DFT (r2SCAN) predicts that Ti3Ga2 (R-3m) (remark: without LO-TO splitting) has a top optical phonon of 275 cm⁻¹.
DFT (LDA) predicts that C2I4S2 (P21/c) (remark: without LO-TO splitting) has a top optical phonon of 796 cm⁻¹.
r2SCAN+rVV10 predicts that BN (Fmm2, #42) (+3.6% shear, axes [001] and [010]) (remark: without LO-TO splitting) has a top optical phonon of 1372 cm⁻¹. In the lab, unstrained BN (hexagonal, AA' stacking, P63/mmc) shows a highest zone-centre phonon of 1367 cm⁻¹ (infrared spectroscopy).
r2SCAN+D3(BJ) gives BaZrSi2O7 (C2) (on the lattice of SrZrSi2O7) (remark: without LO-TO splitting) a top optical phonon of 1020 cm⁻¹.
HSEsol predicts that Ti<sub>4</sub>N<sub>3</sub> (Cmmm, #65) (remark: without LO-TO splitting) has a top optical phonon of 666 cm⁻¹.
DFT (LDA) predicts that Sb2AlNAs2 (P3m1) (remark: without LO-TO splitting) has a top optical phonon of 405 cm⁻¹.
DFT (r2SCAN) predicts that TaKO<sub>2</sub> (P6<sub>3</sub>/mmc, #194) (remark: without LO-TO splitting) has a top optical phonon of 653 cm⁻¹.
DFT-PBEsol predicts that ordered Ge<sub>0.75</sub>Sn<sub>0.25</sub> (P3m1, #156) (remark: without LO-TO splitting) has a top optical phonon of 267 cm⁻¹.